Computed values

Task: estimate the revPBE result for a sheet of NiAsS3.
Answer: calculated band gap 0.16 eV

Q: What does GGA-PBE give for ZnBi3N (Pm-3m)?
A: The calculated band gap is 0.00 eV.

Q: What does HSE give for GeSiN2O (Cm) (-2.25% biaxial strain in the (100) plane, other dimensions held)?
A: The calculated band gap is 5.58 eV.

Q: What does HSE06@PBE give for SnZrPb2O6 (P4/mmm)?
A: The calculated band gap is 3.57 eV.

Q: What does HSE06@PBE give for AlInPAs (Pmm2) ((001)-plane biaxial strain: -1.5%)?
A: The calculated band gap is 1.66 eV.

Task: estimate the HSE result for SnSSe (P-3m1).
Answer: calculated band gap 1.04 eV
Experiment gives SnSSe (alloy, P-3m1) a band gap of 1.59 eV (nanostructure, diffuse reflectance).

Q: What does rev-vdW-DF2 give for 1T-PtS2 (cell parameters taken from PtSe2)?
A: The calculated band gap is 0.30 eV.
In experiments on unstrained PtS2 (P-3m1), the band gap is 0.7 eV (powder, quoted from Hulliger).

Task: estimate the HSE result for SnTe (R-3m) (cell parameters taken from GeTe).
Answer: calculated band gap 0.00 eV
Experimentally, unstrained SnTe (Fm-3m) has a band gap of 0.18 eV.

Q: What does PBE0@PBE give for NbTaNa2O6 (R3)?
A: The calculated band gap is 5.25 eV.

Q: What does GW (G0W0 from PBEsol) give for wurtzite AlSb?
A: The calculated band gap is 1.63 eV.
In experiments on AlSb (F-43m), the band gap is 1.68 eV (27 K).

Task: estimate the r²SCAN result for TiSiC2 (P3m1) ((0001)-plane biaxial strain: +1%).
Answer: calculated band gap 1.27 eV

Q: What does GGA-PBEsol give for WTiN2 (P-6m2) (P-6m2 ordered phase, 25% dissimilar pairs)?
A: The calculated band gap is 0.00 eV.

Task: estimate the HSE06@PBE result for InGaAl2O6 (R3) (-3% uniaxial strain along [11-20]).
Answer: calculated band gap 4.52 eV

Task: estimate the r2SCAN+D3(BJ) result for Bi2S3 (R-3m) (-0.75% biaxial strain in the (0001) plane).
Answer: calculated band gap 1.06 eV
When unstrained Bi2S3 (Pnma) is measured, the band gap is 1.3 eV (direct).

Q: What does GW (G0W0 from PBE) give for villiaumite (NaF)?
A: The calculated band gap is 10.42 eV.
Experiment gives NaF (Fm-3m) a band gap of 11.5 eV.

Q: What does HSE06@PBE give for CdZnBe2O4 (Pm) (uniaxial strain ε = -1% along [100])?
A: The calculated band gap is 3.01 eV.

Q: What does HSE give for AgLaOS (I-4m2)?
A: The calculated band gap is 1.32 eV.

Task: estimate the GGA-PBEsol result for W4Mo3 (Fmm2) (-1% biaxial strain in the (001) plane).
Answer: calculated band gap 0.00 eV

Task: estimate the RPBE result for AuCuO2 (R-3m) (cell parameters taken from CuInO2).
Answer: calculated band gap 0.00 eV

Task: estimate the DFT-LDA result for SnSi3CGe3 (Cm) (+1.5% biaxial strain in the (100) plane).
Answer: calculated band gap 0.00 eV

Q: What does TASK give for CuAu-type GaInP2 (uniaxial strain ε = +0.75% along [110])?
A: The calculated band gap is 2.09 eV.
In experiments on unstrained Ga0.5In0.5P (alloy, F-43m), the band gap is 1.9 eV (298 K, direct, random alloy (disordered Ga/In)).

Q: What does LAK give for Sn2CuAu (P-3m1)?
A: The calculated band gap is 0.00 eV.

Task: estimate the GGA-PBE result for rutile GeO2 (P4_2/mnm).
Answer: calculated band gap 1.24 eV
In experiments on it, the band gap is 4.68 eV (rutile).

Q: What does PBE0@PBE give for Sb4Se3S3 (Pmn2_1) ((010)-plane biaxial strain: -0.8%)?
A: The calculated band gap is 1.96 eV.
Measurements on Sb4Se3S3 (alloy, Pnma) find a band gap of 1.33 eV (nanostructure, optical absorption).